DFT-r2SCAN predicts that the (110) fluorite-type nickel disilicide surface (9.6 Å thick film) (remark: doubtful: it includes the strain energy of another functional's geometry) has a γ_surf of 1.32 J/m². optB86b-vdW gives the (110) Li2MgTl surface (Fm-3m, no. 225) (9.4 Å thick film) a D(E) averaged from about 0.2 eV below to about 0.2 eV above EF of 0.417 states/eV per atom. PBE+D3(BJ) gives As substituting for S (next to 3 Ta) in TaMoS4 (P-6m2) (1 in 16) a D(E) averaged from about 0.4 eV below to about 0.4 eV above EF of 0.365 states/eV per atom. In the lab, YAsO4 (I41/amd) shows a volume of 12.40 Å³/atom (diffraction). SevenNet-l3i5 (machine-learned potential) predicts that zircon-type YAsO4 (I41/amd) has an average volume per atom of 13.6 Å³/atom. In the lab, AlP (F-43m) shows a band gap of 2.45 eV (300 K, indirect). DFT-r2SCAN gives zinc-blende aluminum phosphide (F-43m, no. 216) a calculated band gap of 1.92 eV. DFT-PBE predicts that the (001) scheelite lanthanum niobate surface (14.7 Å thick film) has an average nearest-neighbour interatomic distance of 1.969 Å, a film thickness t from the outermost nuclear positions of 13.52 Å and a smallest interatomic separation of 1.832 Å. DFT-r2SCAN gives a (001) film of YSb (about 9 Å thick, with Lu for the outermost Y) a calculated band gap of 0.00 eV. DFT (LDA) predicts that Ga_{Si} in FeSi-type ruthenium monosilicide (P213, no. 198) (1/16 substitution) (remark: doubtful: it includes the strain energy of another functional's geometry) has a substitutional energy of 0.74 eV. DFT-r2SCAN gives the (11-20) Ga4AlP2As3 surface (R3m, no. 160) (7.9 Å thick film) an ionization potential (IP) of 5.43 eV. DFT-PBE predicts that silicon carbide (P63/mmc, no. 194) has a D(E) averaged from about 0.2 eV below to about 0.2 eV above EF of 0.119 states/eV per atom. DFT (LDA) predicts that Se_{Ge}^0 in Sn2GeSSe5 (P1, no. 1) (36-site supercell, all Δμ = 0 relative to the elemental phases) has a ΔEf of 0.69 eV. MACE-MPA-0 (machine-learned potential) predicts that a neutral H interstitial in GeSiO4 (P-421m) (24-atom cell, from the pure elements) has a ΔEf of 0.86 eV. Experimentally, GeTe (R3m) has an electron affinity of 4.2 eV (2e+20 carriers per cm³, from Al-Al2O3-GeTe junction, tunnelling). rSCAN predicts that the (11-20) alpha-germanium telluride surface (R3m, no. 160) (10.4 Å thick film) has an electron affinity of 4.24 eV. DFT-PBEsol gives the (010) Pb3HgSeTe3 surface (Amm2, no. 38) (6.1 Å thick film) an ionization potential (IP) of 4.53 eV. r2SCAN+rVV10 gives a sheet of Janus SnSSe (P3m1) (1 layer) (remark: doubtful) an ionization potential (IP) of 6.66 eV. DFT-PBEsol predicts that the (010) PtNiSi2 surface (Pmc21, no. 26) (5.9 Å thick film) has an electron work function of 4.72 eV. DFT-PBE gives As_{Ge} (next to 1 Ge and 3 Sn) in Ge3Sn (P3m1, no. 156) (1/27 substitution) a D(E) averaged from about 0.4 eV below to about 0.4 eV above EF of 0.156 states/eV per atom. DFT-PBE predicts that a slab cut parallel to the (010) plane of indium(I) iodide (~12 Å thick, outermost In replaced by Na) has a calculated minimum direct energy gap of 1.540 eV. DFT-r2SCAN gives Cd_{Zn} in Th2Zn (I4/mcm, no. 140) (x_Cd = 25%) a D(E) averaged from about 0.4 eV below to about 0.4 eV above EF of 1.043 states/eV per atom. LDA+U gives HfTi3O8 (Immm, no. 71) a calculated band gap of 2.25 eV. RPBE+U predicts that the (11-20) surface of HfMoFe2Sb2 (R3m) (6.3 Å film) (remark: doubtful) has an electron work function of 3.96 eV. rev-vdW-DF2 gives a 2D sheet of 2H-WSSe (1 monolayer) (remark: doubtful) an electron affinity of 3.37 eV. MACE-MPA-0 (machine-learned potential) gives Sr2SnBiP2 (P4mm, no. 99) (remark: without LO-TO splitting) a maximum zone-center phonon frequency (no LO-TO splitting) of 318 cm⁻¹. PBE+D3(BJ) gives a 2D sheet of WTeS (C2/m, no. 12) (2-layer stack) an electron effective mass of 0.55 m_0. Measurements on bulk Al2O3 (R-3c) find a band gap of 8.8 eV. HSE06@PBE gives the (0001) surface of α-Al2O3 (R-3c) (6.5 Å film) a calculated band gap of 6.87 eV. MEAM (force field) predicts that the (0001) MnFe2 surface (P-3m1, no. 164) (9.7 Å thick film) has a γ_surf of 2.08 J/m². DFT-PBE gives the (11-20) Cd2SSe surface (P3m1, no. 156) (6.4 Å thick film) a calculated band gap of 1.83 eV. PBEsol+D3(BJ) gives a sheet of Sn2AsPCl2 (Pm) (2 layers) (remark: doubtful) an ionization potential (IP) of 4.53 eV. rev-vdW-DF2 predicts that Fe substituting for Nb in NbMoSe3Te (P3m1) (1 in 4) has a substitutional energy of 1.01 eV. optB88-vdW gives a neutral Nb vacancy in NbWAl6 (P4/mmm) (32-atom cell, from the pure elements) (remark: doubtful: it includes the strain energy of another functional's geometry) a ΔEf of 1.89 eV. PBE+D3(BJ) predicts that the (11-20) GaAlNP surface (R3m, no. 160) (7.1 Å thick film) has an ionization potential (IP) of 5.30 eV. SevenNet-0 (machine-learned potential) predicts that Hf6ZrMoN4 (Imm2, no. 44) (remark: doubtful: the cell and its end members may not have kept one structure) has a mixing energy relative to Hf3ZrN2 and Hf3MoN2 in the Amm2 structure of 22.51 meV/atom.